DFT results

Crystal & Symmetry & Case & Method & Minimum direct G0W0 band gap (r2SCAN starting point) [eV] & Difference between the direct and fundamental band gaps (G0W0 from r2SCAN) [eV] & experiment \\
\hline
Bi2O3 & #114 & start: r²SCAN & G0W0 from r2SCAN & 3.16 & 0.00 & band gap 2.58 eV (β, tetragonal) \\
Al2Ge2O7 & C2/c & start: r²SCAN & G0W0 from r2SCAN & 7.01 & 0.00 & - \\
yttrium gallium garnet (Ga5Y3O12) & - & start: r²SCAN & G0W0 from r2SCAN & 6.05 & 0.00 & optical gap 5.93 eV (8 K, host exciton peak) \\
ordered Sn0.75Ge0.25O2 & #71 & start: r²SCAN & G0W0 from r2SCAN & 3.37 & 0.00 & - \\
beta-MgMoO4 & C2/m & start: r²SCAN & G0W0 from r2SCAN & 6.55 & 0.04 & optical gap 4.97 eV (the energy at which the edge's Urbach tails converge, from 100 to 500 K, by optical absorption, on a single crystal) \\
Ge2As2Se5 & P-3m1 & start: r²SCAN & G0W0 from r2SCAN & 0.63 & 0.00 & - \\
Ge4Se3S & Pmn21 & start: r²SCAN & G0W0 from r2SCAN & 1.16 & 0.00 & - \\
Ga2SiTe & #122 & start: r²SCAN & G0W0 from r2SCAN & 1.65 & 0.12 & - \\
Ti3Ba4O10 & #42 & start: r²SCAN & G0W0 from r2SCAN & 4.49 & 0.33 & - \\
ordered inverse spinel TiZn2O4 & - & start: r²SCAN & G0W0 from r2SCAN & 4.62 & 0.00 & TiZn2O4 (cubic inverse spinel, Fd-3m): optical gap 3.44 eV (direct Tauc plot, phase assigned within multiphase powder, diffuse reflectance Tauc plot) \\